When monoclinic CdHgSi2As4 (space group Pc, no. 7) is calculated with DD-RSH-CAM with spin-orbit coupling, the calculated energy gap is 1.08 eV. We ran HSE06 on rhombohedral Sc2Mn3Te3O18 (space group R32, no. 155) and found that its calculated energy gap is 3.94 eV. We ran HSE06 on rhombohedral PbBa4O6 (space group R-3c, no. 167) and found that its calculated energy gap is 3.26 eV. We ran an optimally tuned hybrid with spin-orbit coupling on skutterudite Ir2Sn3S3 and found that its calculated energy gap is 1.27 eV. When orthorhombic La2BaO4 (space group Pnma, no. 62) is calculated with HSE06, the calculated energy gap is 4.55 eV. When Ba3SrC6 (space group Cm) is calculated with HSE06, the calculated energy gap is 1.13 eV. When BeAl15Hf7O36(AsO4) (space group P1) is calculated with r2SCAN0, the calculated energy gap is 7.00 eV. When orthorhombic Ru4Sc4Ba (space group Pmmn, no. 59) is calculated with r²SCAN, the calculated energy gap is 0.00 eV. When tetragonal Ta2Hf2Ba2RbCsO12 (space group P-4m2, no. 115) is calculated with HSE06, the calculated energy gap is 4.31 eV. We ran r²SCAN on orthorhombic FeAgSe2 (space group Pna2_1, no. 33) and found that its calculated energy gap is 0.63 eV. Experimentally, FeAgSe2 (chalcopyrite, I-42d) has a band gap of 0.23 eV. When tetragonal GaInAs2 (space group I-42d, no. 122) is calculated with HSE06 with spin-orbit coupling, the calculated energy gap is 0.74 eV. Experimentally, Ga0.5In0.5As (alloy) has a band gap of 0.8 eV (polycrystal, 100 K, direct, n = 5e16 to 2.5e18 cm-3, photoconductivity). When cubic Zn3Si5C2N6 (space group I-43m, no. 217) is calculated with DD-r2SCANH with spin-orbit coupling, the calculated energy gap is 4.55 eV. When triclinic Bi2Ba7KSbTe3 (space group P1, no. 1) is calculated with HSE06, the calculated energy gap is 1.72 eV. When orthorhombic Zn3MgO4 (space group Pmn2_1, no. 31) is calculated with HSE06, the calculated energy gap is 3.23 eV. Experimentally, Mg0.25Zn0.75O (alloy, wurtzite, P63mc) has a band gap of 3.8 eV (film, 300 K, optical absorption). We ran HSE06 on tetragonal Ti4Ba7O15 (space group I4/mmm, no. 139) and found that its calculated energy gap is 3.21 eV. When hexagonal GaLuO3 (space group P6_3cm, no. 185) is calculated with r²SCAN, the calculated energy gap is 3.33 eV. We ran HSE06 on monoclinic BiK3O (space group C2/m, no. 12) and found that its calculated energy gap is 0.94 eV. When trigonal Sc2LiNaTe4 (space group P-3m1, no. 164) is calculated with HSE06, the calculated energy gap is 1.31 eV. When tetragonal Sc7GaAs8O32 (space group I-42m, no. 121) is calculated with r²SCAN, the calculated energy gap is 4.21 eV. We ran HSE06 on Be3Po2Te (space group Cmc21) and found that its calculated energy gap is 2.55 eV. When Ta4InB4 (space group Cmcm) is calculated with r²SCAN, the calculated energy gap is 0.00 eV. We ran HSE06 on anti-Ruddlesden–Popper Ca4As2O (space group I4/mmm) and found that its calculated energy gap is 1.94 eV. When K2Cd2AsI3 (space group P-4m2) is calculated with HSE06, the calculated energy gap is 1.79 eV. When trigonal Ti5CuBiSr5O18 (space group P3, no. 143) is calculated with HSE06, the calculated energy gap is 2.09 eV.